DFT results

Experiment gives SrGa2S4 (orthorhombic, Fddd) a band gap of 4.4 eV. SrGa2S4 (space group Cccm) was studied in HSE06, where its calculated direct band gap equals 3.94 eV and its bandgap calculated with spin–orbit coupling (SOC) equals 3.84 eV.
Hg1 Mg1 Se2 (space group Pmn21) was studied in HSE06, where its calculated direct band gap equals 1.33 eV and its bandgap calculated with spin–orbit coupling (SOC) equals 1.26 eV.
When Ga0.5In0.5P (alloy, F-43m) is measured, the band gap is 1.9 eV (298 K, direct, random alloy (disordered Ga/In)). Within r²SCAN, chalcopyrite InGaP2 (space group I-42d) is found to have a calculated direct band gap of 1.60 eV.
Li6 Nb2 O7 (space group P-1) was studied in HSE06, where its calculated direct band gap equals 1.45 eV and its bandgap calculated with spin–orbit coupling (SOC) equals 1.29 eV.
Cl4 Fe1 K1 (space group Pnna) was studied in r2SCAN+U+rVV10, where its calculated direct band gap equals 2.88 eV.
B2 H3 O14 Sc1 Zn8 (space group C2) (ISPIN = 1) was studied in r2SCANh, where its calculated direct band gap equals 3.75 eV and its mass per unit volume equals 3.91 g/cm3.
Experimentally, RuSb2 (Pnnm) has a smallest direct gap of 0.79 eV (orthorhombic marcasite-type, single crystal, along c, infrared reflectivity), a band gap of 0.33 eV (electrical transport) and a density of 9.18 g/cm³ (loellingite, 298 K). Within r2SCANh, marcasite-type RuSb2 (space group Pnnm) is found to have a calculated direct band gap of 1.01 eV, a bandgap calculated with spin–orbit coupling (SOC) of 0.59 eV, a mass per unit volume of 8.98 g/cm3 and an energy above the convex hull of competing phases of -173 meV atom⁻¹.
In experiments on Al0.75Ga0.25N (alloy, wurtzite, P63mc), the band gap is 5.25 eV (film, 300 K, deep-UV photoluminescence). Within HSE06, Al3 Ga1 N4 (space group Pm) is found to have a calculated direct band gap of 4.96 eV.
Cu1 P1 S5 Ti1 (space group P-1) was studied in HSE06+D3, where its calculated direct band gap equals 1.48 eV, its mass per unit volume equals 3.20 g/cm3 and its energy above the convex hull of competing phases equals 0 meV atom⁻¹.
When Bi1 Sb3 Te6 (alloy, R-3m) is measured, the band gap is 0.17 eV (FTIR absorption edge). Bi1 Sb3 Te6 (space group R-3m) was studied in HSE06, where its calculated direct band gap equals 0.57 eV.
Within HSE06, Al2 S1 Se2 (space group Cc) is found to have a calculated direct band gap of 3.68 eV and a bandgap calculated with spin–orbit coupling (SOC) of 3.66 eV.
BiGaO3 (space group Pcca) was studied in HSE06, where its calculated direct band gap equals 3.17 eV and its bandgap calculated with spin–orbit coupling (SOC) equals 2.90 eV.
α-BaAlF5 was studied in HSE06, where its calculated direct band gap equals 10.01 eV and its bandgap calculated with spin–orbit coupling (SOC) equals 10.01 eV.
Ba1 C4 O4 (space group I4/mcm) was studied in HSE06, where its calculated direct band gap equals 4.28 eV, its bandgap calculated with spin–orbit coupling (SOC) equals 4.18 eV, its mass per unit volume equals 3.25 g/cm3 and its energy above the convex hull of competing phases equals 318 meV atom⁻¹.
Mg4 O5 V1 (space group C2/m) was studied in r2SCAN+U+rVV10, where its calculated direct band gap equals 2.74 eV.
Cd2 P4 Si1 Sn1 (space group I-4) was studied in HSE06, where its calculated direct band gap equals 2.03 eV.